[PBEsol] L12 Pt3Sn (Pm-3m), -1% uniaxial strain along [111]: average volume per atom = 16 A^3/atom [experiment: unstrained Pt3Sn (Pm-3m): volume = 16.00 Å³/atom (diffraction)]
[PET-MAD-S 1.6 (machine-learned potential)] α-PtTi, biaxially strained by +2% in the (100) plane: average volume per atom = 16 A^3/atom [experiment: unstrained PtTi (Pm-3m): volume = 16.26 Å³/atom (diffraction)]
[HSE12s] TiIr2Ga (I4/mmm), -1% uniaxial strain along [001]: average volume per atom = 14 A^3/atom
[HSE06] AlPO4 (P6222): average volume per atom = 14 A^3/atom [experiment: AlPO4 (P3221): volume = 12.88 Å³/atom (298 K, diffraction)]
[r²SCAN] Hg4ZnS2Se3 (Imm2): average volume per atom = 27 A^3/atom
[r2SCAN+D4] 36H-SiC (P3m1), +3% uniaxial strain along [0001]: average volume per atom = 11 A^3/atom [experiment: unstrained SiC (P3m1): volume = 10.33 Å³/atom (diffraction)]
[LDA] PdPtCo2 (P4/mmm), [001] axis strained uniaxially by +1%: average volume per atom = 13 A^3/atom
[r²SCAN] SnBa2Sb2 (Immm): average volume per atom = 36 A^3/atom
[PBEsol] Ta2ZnTiLa2O2 (P-4m2): average volume per atom = 20 A^3/atom
[MACE-MPA-0 (machine-learned potential)] Zn2RuTi3 (P4/mmm), [001] axis strained uniaxially by +1%: average volume per atom = 15 A^3/atom
[PET-OMat-S (machine-learned potential)] IrScSi3 (I4mm): average volume per atom = 16 A^3/atom
[PET-OMat-S (machine-learned potential)] Al9PdAg5 (R3), biaxially strained by +1.2% in the (10-10) plane: average volume per atom = 18 A^3/atom
[AFQMC] SrS (Pm-3m), pressure: 4.5 GPa: average volume per atom = 22 A^3/atom [experiment: SrS (Fm-3m) at ambient pressure: volume = 27.26 Å³/atom (diffraction)]
[GAM] AgAuCdSiS4 (I-4): average volume per atom = 24 A^3/atom
[PBEsol] ZrCdF6 (P-31c), biaxially strained by -1% in the (0001) plane: average volume per atom = 16 A^3/atom
[PET-OMat-S (machine-learned potential)] NiRu5Nb2 (Pmmm): average volume per atom = 14 A^3/atom
[HSE06] Ni6PdIr2Fe3 (Pmm2) (remark: doubtful): average volume per atom = 12 A^3/atom
[PBEsol] Pd6Se (R-3m), [1-100] axis strained uniaxially by -2%: average volume per atom = 15 A^3/atom
[PBEsol+U] AuGaCl4 (I-4): average volume per atom = 27 A^3/atom
[PET-OMAD-S (machine-learned potential)] WO3 (P21/c): average volume per atom = 14 A^3/atom [experiment: WO3 (P4/nmm): volume = 13.83 Å³/atom (diffraction)]
[MACE-MPA-0 (machine-learned potential)] Ga3O (P6322): average volume per atom = 17 A^3/atom
[HSE12] Cu3Ni6Ru4Co2 (C2/m) (remark: doubtful): average volume per atom = 13 A^3/atom
[PBEsol] PbAl2SnO6 (P4/mmm): average volume per atom = 10 A^3/atom
[revTPSS] WMoZrO8 (Cm), pressure: 12 GPa: average volume per atom = 12 A^3/atom